With DD-RSH-CAM, we obtain for Bi2LaInO6 (R3, #146) a calculated smallest direct gap of 4.847 eV and a median optical transition energy of 8.175 eV. With DFT (PBEsol), we obtain for CrAu5 (Cmmm) (-2.4% uniaxial strain along [010]) a cell volume per atom of 16.8 Å^3/atom. With DFT (PBEsol), we obtain for Ag12In3Bi (Im-3m) a formation enthalpy of -0.02 eV/atom. Calculations on Sc2Bi2TeSe (P4mm, #99) (-1% biaxial strain parallel to (100)) with hybrid DFT (HSE06) yield a calculated bandgap of 0.00 eV. With DFT (PBEsol), we obtain for SrMn3O4 (Cmmm, #65) a cell volume per atom of 12.9 Å^3/atom. With hybrid DFT (HSE06), we obtain for CuMoF6 (R-3, #148) (remark: doubtful) a max. atomic spin moment m_s of 1.634 μ_B. With hybrid DFT (HSE06), we obtain for mercury chromite (HgCr2O4) (I41/amd, #141) (-1% biaxial strain parallel to (100)) a cell volume per atom of 11.5 Å^3/atom. Measurements on unstrained HgCr2O4 (Fd-3m) find a volume of 11.53 Å³/atom (293 K, diffraction). Calculations on thortveitite-type yttrium disilicate with DFT-LDA yield a cell volume per atom of 12.6 Å^3/atom. Experimentally, it has a volume of 12.92 Å³/atom (280 K, diffraction). With DFT (PBEsol), we obtain for TiV3C3 (R3m, #160) (+1.5% biaxial strain parallel to (0001)) a DOS near E_F (about ±0.2 eV) of 0.727 states/eV per atom, an E(ε) − E(0) of 5.433 meV per atom and a ⟨σ_∥⟩ (tension positive) of 5.560 GPa. With DFT (PBEsol), we obtain for Ni9ZnSn2 (P4/mmm) (remark: without LO-TO splitting) a highest phonon wavenumber at q = 0 (without LO–TO splitting) of 273 1/cm. With MACE-MPA-0 (machine-learned potential), we obtain for MgPtGa (P63/mmc, #194) a formation enthalpy of -0.69 eV/atom. Calculations on MgSb4O8 (P-1, #2) with MACE-MPA-0 (machine-learned potential) yield a formation enthalpy of -1.57 eV/atom. With hybrid DFT (HSE06), we obtain for La4Bi3Te (P2/c, #13) a calculated bandgap of 0.00 eV. With DFT (r2SCAN), we obtain for Si2CSn (Pmm2, #25) (pressure: 3 GPa) (remark: doubtful) a unit-cell edge length a of 4.052 Å, a c of 7.214 Å, a shortest C–X distance (X in the first shell) of 1.933 Å and a relative change in volume ΔV/V_0 of -5.735 %. Calculations on UIn (P4/mmm, #123) with optB88-vdW (remark: doubtful) yield a total magnetic moment per atom of 0.83 μB per atom. Calculations on Hf3Zr3GeSi2 (P-62m, #189) (+1.5% biaxial strain parallel to (11-20)) with r²SCAN+SOC yield a DOS near E_F (about ±0.2 eV) of 0.534 states/eV per atom. Calculations on Al3CdBi (P21/m, #11) with AM05 yield a DOS near E_F (about ±0.2 eV) of 0.444 states/eV per atom. Calculations on Ba6SnO8 (Fm-3m) with SevenNet-l3i5 (machine-learned potential) yield an incompressibility of 69 GPa. With PET-OMAD-S (machine-learned potential), we obtain for TiNbGa2As2 (P4mm, #99) an incompressibility of 120 GPa. With HSE06+BSE, we obtain for Ca2H3Br (P-3m1, #164) (uniaxial [0001] strain of +0.8%) a n at 589 nm including e–h interaction of 2.407. With PET-MAD-S 1.6 (machine-learned potential), we obtain for TaTi4W5 (P4/mmm, #123) a shear modulus (VRH average) of 33.89 GPa, a VRH-averaged elastic modulus E of 96.18 GPa, an elastic stiffness c11 of 234.4 GPa, an elastic stiffness c12 of 177.2 GPa, an elastic stiffness c13 of 183.8 GPa and an elastic stiffness c33 of 223.4 GPa. Calculations on MgSc2Fe (P4/mmm, #123) (-2% biaxial strain parallel to (001)) with DFT (r2SCAN) (remark: doubtful) yield a DOS near E_F (about ±0.2 eV) of 0.360 states/eV per atom and an average Fermi velocity of 3.653 10⁵ m/s. Calculations on Al5InP2As4 (P3m1, #156) with DD-RSH-CAM yield a calculated bandgap of 1.46 eV. Calculations on Mn3Cu5 (P2/m) with DFT (PBEsol) yield a cell volume per atom of 11.8 Å^3/atom. Calculations on PtNi9 (P-6m2, #187) (spin-unpolarized) with DFT (PBEsol) yield a cell volume per atom of 11.0 Å^3/atom. With r²SCAN+D3(BJ), we obtain for Sr4Se3 (R-3m, #166) a cell volume per atom of 34.3 Å^3/atom. Calculations on HfZr2S3Se3 (R3, #146) (uniaxial [11-20] strain of -1.5%) with r²SCAN+D3(BJ) yield a unit-cell edge length a of 6.420 Å, a c of 18.11 Å, a ρ_calc of 5.400 g/cm3, a mean distance to the closest neighbouring atom of 2.577 Å, a shortest Se–X distance (X in the first shell) of 2.652 Å and a maximum first-shell bond length around selenium of 2.692 Å. Calculations on moschelite (HgI) (I4/mmm) (at 0.5 GPa) with mTASK yield a calculated smallest direct gap of 2.526 eV. With hybrid DFT (HSE06), we obtain for Co2NiGa3 (P4/mmm, #123) (-1.5% biaxial strain parallel to (001)) a calculated bandgap of 0.00 eV. With MACE-MPA-0 (machine-learned potential), we obtain for Pb2MgSbBi (Cmc21, #36) (constrained to the Ca2MgSbBi lattice) a shear modulus (VRH average) of 5.66 GPa, a VRH-averaged elastic modulus E of 16.08 GPa, a Hill-averaged Poisson ratio of 0.420, a polycrystalline longitudinal sound velocity of 2.222 km/s, a S-wave velocity of the polycrystalline material of 0.826 km/s and an elastic-constant Debye temperature T_D of 89.04 K. With DFT (PBEsol), we obtain for Be2BO3H (R-3c) (+3% biaxial strain in the (0001) plane) (remark: doubtful: two programs disagree under PBEsol) an E(ε) − E(0) of 20.32 meV per atom. With DFT (r2SCAN), we obtain for Pd4AgAu2 (C2/m, #12) a DOS near E_F (about ±0.4 eV) of 0.983 states/eV per atom and a relative energy E_rel (reference: C2/c ordering) of -0.137 meV per atom.